{"compound": "zinc-blende InP", "space_group": "F-43m", "method": "r²SCAN", "atomic volume [Å^3/atom]": 25.8, "measured": "volume = 25.03 Å³/atom (diffraction)"}
{"compound": "CaAuF5", "space_group": "P-1, no. 2", "system": "+1% isotropic strain within the (001) plane", "method": "rSCAN", "calculated minimum direct band gap [eV]": 2.917}
{"compound": "LiZrPtIn", "space_group": "F-43m, no. 216", "method": "PBEsol", "hole effective mass (harmonic mean over directions) [m_e]": 0.742, "VRH shear modulus G [GPa]": 69.91, "aggregate Young's modulus Y (VRH) [GPa]": 178.7, "elastic stiffness c11 [GPa]": 189.0, "elastic stiffness c12 [GPa]": 106.5}
{"compound": "Al3As2N", "space_group": "Cmc21, no. 36", "method": "optB86b-vdW", "remark": "doubtful: it includes the strain energy of another functional's geometry", "mixing energy relative to AlN and AlAs in the P63mc structure [meV atom⁻¹]": 130.1}
{"compound": "La2Y2O", "space_group": "P4/mmm", "method": "HSE06", "average DOS within approximately ±0.4 eV of the Fermi level [states/eV per atom]": 0.747, "maximum zone-centre vibrational frequency of the computational cell [cm^-1]": 361.3}
{"compound": "CuGaS2 (copper gallium disulfide)", "space_group": "R-3m, no. 166", "method": "SCAN", "hole effective mass (harmonic mean over directions) [m_e]": 0.649, "measured": "CuGaS2 (phase not stated): hole mass = 0.69 m_e (average)"}
{"compound": "BaAu2Sn2", "space_group": "I4/mmm", "method": "MACE-MPA-0 (machine-learned potential)", "atomic volume [Å^3/atom]": 27.5, "measured": "BaAu2Sn2 (P4/nmm): volume = 25.76 Å³/atom (273 K, diffraction)"}
{"compound": "Ca2Rh3As", "space_group": "R-3m, no. 166", "method": "PET-OMAD-S (machine-learned potential)", "remark": "without LO-TO splitting", "highest-frequency Γ mode without LO–TO splitting [cm^-1]": 278}
{"compound": "HfTaNb2C2", "space_group": "P3m1", "method": "PET-OMAD-S (machine-learned potential)", "bulk modulus K [GPa]": 182}
{"compound": "AcCuSeO6", "space_group": "P312, no. 149", "method": "PBEsol", "remark": "doubtful", "hole effective mass (harmonic mean over directions) [m_e]": 4.900}
{"compound": "NaAcSeTe", "space_group": "R3m, no. 160", "method": "r²SCAN", "static relative permittivity": 13.3}
{"compound": "SiGe", "space_group": "P-6m2, no. 187", "method": "GFN1-xTB (tight binding)", "ΔE relative to the ZB phase [meV atom⁻¹]": 6.51}